{"compound": "SrAg₅", "space_group": "F4̄3m, cubic", "system": "neutral Ag vacancy (6-fold site), 24-atom cell", "method": "N12", "density of states within about 0.4 eV of the Fermi level [states/eV per atom]": 0.375}
{"compound": "Hf3ZrS5Te3", "space_group": "P3m1", "system": "Sb substituting for Te (site 3 of 3), 1 in 12", "method": "r2SCAN+D3(BJ)", "density of states within about 0.4 eV of the Fermi level [states/eV per atom]": 0.190}
{"compound": "Zr₃NbTe₈", "space_group": "R3̄m, rhombohedral", "system": "substitutional Ta impurity at the Nb site, 1 in 4", "method": "r2SCAN", "density of states within about 0.4 eV of the Fermi level [states/eV per atom]": 0.411}
{"compound": "RhCo₃", "space_group": "Pm3̄m, cubic", "system": "substitutional Au impurity at the Rh site, 1 in 8", "method": "HSE06", "density of states within about 0.4 eV of the Fermi level [states/eV per atom]": 0.393, "spin polarisation near the Fermi level [%]": -60.14, "largest spin moment on one atom [μB]": 2.175}
{"compound": "SrIr₂In₂", "space_group": "Fmmm, orthorhombic", "method": "PBEsol", "density of states within about 0.4 eV of the Fermi level [states/eV per atom]": 0.518}
{"compound": "LuFeO₃ orthoferrite", "method": "PBEsol", "density of states within about 0.4 eV of the Fermi level [states/eV per atom]": 0.673, "spin polarisation near the Fermi level [%]": -52.95, "largest spin moment on one atom [μB]": 2.291, "observed": "LuFeO3 (P63cm): ordered moment = 2.84 μB (for Fe, at 6 K, by neutron diffraction, on a bulk sol-gel sample)"}
{"compound": "Ba₃Pt₇Ga₂", "space_group": "C2/m, monoclinic", "method": "r2SCAN", "density of states within about 0.4 eV of the Fermi level [states/eV per atom]": 0.368}
{"compound": "β-Ti3Au", "space_group": "Pm-3n", "system": "Mo substituting for Ti, 1 in 24", "method": "PBEsol", "density of states within about 0.4 eV of the Fermi level [states/eV per atom]": 1.022}
{"compound": "rock-salt ZrN", "space_group": "Fm-3m", "system": "Ce substituting for Zr, 1 in 16", "method": "LDA", "density of states within about 0.4 eV of the Fermi level [states/eV per atom]": 0.378}
{"compound": "Pd₃In", "space_group": "Pm3̄m, cubic", "system": "substitutional Rh impurity at the Pd site, 1 in 24", "method": "r2SCAN+SOC", "density of states within about 0.4 eV of the Fermi level [states/eV per atom]": 0.743}
{"compound": "θ-TaN", "space_group": "P-6m2", "system": "Al substituting for Ta, 1 in 18", "method": "HSE06", "density of states within about 0.4 eV of the Fermi level [states/eV per atom]": 0.174}
{"compound": "Sr₄MgIn₃", "space_group": "R3̄m, rhombohedral", "method": "PBEsol", "density of states within about 0.4 eV of the Fermi level [states/eV per atom]": 0.627, "shear modulus (Hill average) [GPa]": 18.60, "Young's modulus (Hill average) [GPa]": 45.97, "elastic constant C11 [GPa]": 62.40, "elastic constant C12 [GPa]": 16.11, "elastic constant C13 [GPa]": 8.40}
{"compound": "MoSi2-type Ti₂Pd", "system": "substitutional Pt impurity at the Pd site, 11.1% Pt", "method": "r2SCAN", "density of states within about 0.4 eV of the Fermi level [states/eV per atom]": 0.683}
{"compound": "Sr₂CuO₂Cl₂", "space_group": "I4/mmm, tetragonal", "system": "substitutional I impurity at the Cl site, 1 in 10", "method": "PBEsol", "density of states within about 0.4 eV of the Fermi level [states/eV per atom]": 0.134}
{"compound": "kotulskite (PdTe)", "system": "substitutional Sn impurity at the Te site, 1 in 16", "method": "HSE06", "density of states within about 0.4 eV of the Fermi level [states/eV per atom]": 0.412}
{"compound": "Ba4Pd3", "space_group": "I-43d", "system": "Li substituting for Pd, 1 in 12", "method": "PBEsol", "density of states within about 0.4 eV of the Fermi level [states/eV per atom]": 0.556}
{"compound": "NbSn₂S₆", "space_group": "R3̄, rhombohedral", "system": "neutral Li at an interstitial site, 36-atom cell", "method": "r2SCAN", "density of states within about 0.4 eV of the Fermi level [states/eV per atom]": 0.236}
{"compound": "MoVSe4", "space_group": "P-3m1", "system": "Bi substituting for V, 1 in 6", "method": "r2SCAN+D3(BJ)", "density of states within about 0.4 eV of the Fermi level [states/eV per atom]": 0.209, "spin polarisation near the Fermi level [%]": 17.96, "net spin moment of the cell [μB]": 4.803, "largest spin moment on one atom [μB]": 1.138}
{"compound": "W₃Mo₄", "space_group": "I4/mmm, tetragonal", "system": "neutral W vacancy (next to 8 Mo), 35-atom cell", "method": "HSE06", "density of states within about 0.4 eV of the Fermi level [states/eV per atom]": 0.429}
{"compound": "La4SbP2Se", "space_group": "P2/m", "system": "neutral Se-on-P antisite (site 1 of 2), 32-atom cell", "method": "LDA", "density of states within about 0.4 eV of the Fermi level [states/eV per atom]": 0.315}
{"compound": "GeTe", "space_group": "C2/m, monoclinic", "method": "rVV10", "density of states within about 0.4 eV of the Fermi level [states/eV per atom]": 0.314}
{"compound": "Sc₂Ni₉Ga", "space_group": "P4/mmm, tetragonal", "system": "substitutional Zn impurity at the Ni site (site 3 of 4), 1 in 36", "method": "r2SCAN+rVV10", "density of states within about 0.4 eV of the Fermi level [states/eV per atom]": 0.606, "spin polarisation near the Fermi level [%]": -46.66, "net spin moment of the cell [μB]": 6.625, "largest spin moment on one atom [μB]": 0.454}
{"compound": "NbCo₂Al₃", "space_group": "P4/mmm, tetragonal", "method": "TM", "density of states within about 0.4 eV of the Fermi level [states/eV per atom]": 0.534}
{"compound": "Hf₂Ta₂WC₅", "space_group": "R3̄m, rhombohedral", "system": "substitutional vanadium impurity at the W site, 1 in 4", "method": "r2SCAN", "density of states within about 0.4 eV of the Fermi level [states/eV per atom]": 0.278}